Nb7Ni6 μ phase / r²SCAN / lattice parameter along the a axis: 4.901 Å / unit-cell edge length c: 26.79 Å / volumetric mass density: 8.960 g/cc / average nearest-neighbor distance: 2.555 Å / d_min(Nb–first shell): 2.545 Å / maximum distance from Nb to its first-shell neighbors: 3.145 Å
Sr2Ca2AsBiO [I4mm], biaxial ε_∥ = +3%, (110) plane / LDA (VWN) / theoretical minimum direct band gap: 0.958 eV
Sc2O3 [Pbcn] / PBEsol / V/N: 11 Å^3/atom; vs measured: Sc2O3 (Ia-3): volume = 11.92 Å³/atom (diffraction)
silver(I) fluoride, 2D form, under an in-plane biaxial strain of +1% / LDA / electron work function: 7.8 eV